Computed values

formula; space group; method; remark; enthalpy of formation [eV/atom]; observed
monoclinic AlGaPBi; Cc; PBEsol+D3(BJ); doubtful: it includes the strain energy of another functional's geometry; -0.1; -
monoclinic Zn2SO; Pm; SCAN; doubtful: it includes the strain energy of another functional's geometry; -1.2; -
CoIr3Sb4S4; R3; r²SCAN+rVV10; -; -0.6; -
SrAg2GaSn; I4mm; vdW-DF-cx; -; -0.4; -
Ru5RhAl6; P4/mmm; LAK; doubtful: it includes the strain energy of another functional's geometry; -0.8; -
tetragonal MgNa2SnTe4; I-4; r2SCAN; doubtful: it relaxed to a cell whose proportions differ from the given one's by over 8%; -0.8; -
trigonal Mg3Mn2HgS6; P3m1; r2SCAN; not the ground state; -1.2; -
orthorhombic V2ZrN; Cmmm; r2SCAN; -; -0.8; -
In4GaAsP4; Imm2; HSE06; doubtful: it includes the strain energy of another functional's geometry; -0.4; -
monoclinic Ga5N2PSbAs; Cm; optB86b-vdW; doubtful: it includes the strain energy of another functional's geometry; -0.1; -
orthorhombic Hf2ZrAlC4; Pmmm; r2SCAN; -; -0.6; -
cubic RuNiMgGa; F-43m; PET-OMat-S (machine-learned potential); -; -0.2; -
tetragonal CrNi4; I4/m; BEEF-vdW; -; 0.0; -
Mg2TiGa; P4/mmm; rSCAN; -; -0.2; -
Sb3AlN3P; P3m1; LDA; doubtful: it includes the strain energy of another functional's geometry; 0.3; -
tetragonal CaZn3Al4; P4/mmm; r2SCAN; -; -0.2; -
low quartz (SiO2); -; MACE-MPA-0 (machine-learned potential); -; -3.0; formation enthalpy -910.6 kJ/mol (298.15 K, CODATA key value)
cubic ScZrRuPt; F-43m; PET-OMat-S (machine-learned potential); -; -0.8; -
hexagonal Hf2Mn2Al3; P6/mmm; r2SCAN; not the ground state; -0.2; -
cubic Cs2MgPbCl6; Fm-3m; HSE06; -; -1.8; -
tetragonal Au2InZn3; P-4m2; LDA; -; 0.0; -
Ba2CaTe3; P-3m1; PBEsol; -; -1.7; -